crystal & symmetry & theory & cell volume per atom [Å^3/atom] & measured \\
\hline
monoclinic ordered W0.5Mo0.5S1.5Te0.5 & Pm & rev-vdW-DF2 & 20.0 & - \\
monoclinic ordered Mg0.25Zn0.75O & Pm & SevenNet-l3i5+D3(BJ) (machine-learned potential) & 12.1 & - \\
cubic Li3Sb & - & PET-OMat-S (machine-learned potential) & 17.6 & volume 17.64 Å³/atom (diffraction) \\
4H-SnSe2 & - & PBE+D3(BJ) & 25.6 & SnSe2 (P-3m1): volume 25.73 Å³/atom (diffraction) \\
cubic ordered ZnTe0.75S0.25 & P-43m & Stillinger-Weber (force field) & 26.1 & - \\
cubic Ge5C3 & P-43m & PET-OMAD-S (machine-learned potential) & 14.3 & - \\
monoclinic ordered HfS0.5Se1.5 & Pm & PET-MAD-S 1.6+D3(BJ) (machine-learned potential) & 24.6 & - \\
ScNi6C2S2 & Pm & PET-OMat-S (machine-learned potential) & 13.4 & - \\
orthorhombic ordered Ge0.5Sn0.5O2 & Cmmm & CHGNet 0.3.0+D3(BJ) (machine-learned potential) & 11.0 & - \\
tetragonal ordered Hf0.5Zr0.5O2 & I41/a & SevenNet-0+D3(BJ) (machine-learned potential) & 11.3 & - \\
monoclinic Ga2NAs & C2/m & PET-MAD-S 1.6 (machine-learned potential) & 16.8 & - \\
Tl3NSeS2 & Cm & DFT (PBE) & 26.5 & - \\
rhombohedral Fe2O3 & R-3c & PET-OMat-S (machine-learned potential) & 10.6 & Fe2O3 (C2/c): volume 10.07 Å³/atom (293 K, diffraction) \\
tetragonal NaScHgCd & P4mm & PET-OMat-S (machine-learned potential) & 24.0 & - \\
α-PbO2-type GeO2 & Pbcn & MACE-MPA-0 (machine-learned potential) & 9.6 & GeO2 (P42/mnm): volume 9.23 Å³/atom (diffraction) \\
low quartz (SiO2) & - & non-SCC DFTB (tight binding) & 12.3 & volume 12.58 Å³/atom (diffraction) \\